DFT results

Within HSEsol, HfZr₃O₈ (I4/mmm) is found to have a computed bandgap of 4.94 eV. Within r²SCAN, IrBi₂ (P2₁/c) is found to have a computed bandgap of 0.00 eV. In experiments on it, the band gap is 0 eV (monoclinic, a metal, no gap). CaMn₃Te₄ (P3̄m1) was studied in GGA-PBEsol (remark: not the ground state), where its computed bandgap equals 0.00 eV. rock-salt CsCl (Fm3̄m) (under an applied pressure of 6 GPa) was studied in rSCAN, where its computed bandgap equals 5.28 eV. Measurements on CsCl (Pm-3m) at ambient pressure find a band gap of 8.3 eV. CrSbO4 (Cmcm) was studied in HSE (remark: not the ground state), where its computed bandgap equals 2.65 eV. Within GGA-PBEsol, Sc₃Ga₂AlN₆ (C2/m) is found to have a computed bandgap of 0.77 eV. Within HSE, Sc2Ge2Te5 (P-3m1) (-1.2% biaxial strain in the (0001) plane) is found to have a computed bandgap of 0.88 eV. Within PBE+SOC, a sheet of NbWSe4 (+1.5% biaxial strain in its plane) is found to have a computed bandgap of 0.00 eV. WMoS2Se2 (P-6m2) (at 2 GPa) was studied in GW (G0W0 from LDA) (remark: doubtful), where its computed bandgap equals 0.92 eV. In the lab, WMoS2Se2 (alloy, P63/mmc) shows an optical gap of 1.74 eV (nanostructure, UV-Vis absorbance). Cd₂ZnS₂Se (P3m1) (+3.6% uniaxial strain parallel to [112̄0]) was studied in r²SCAN, where its computed bandgap equals 1.37 eV. Within r²SCAN, IrCo₂Si₆ (Immm) is found to have a computed bandgap of 0.00 eV. Li₂Bi₂Se₃S (Imm2) was studied in HSE06@PBE, where its computed bandgap equals 0.70 eV.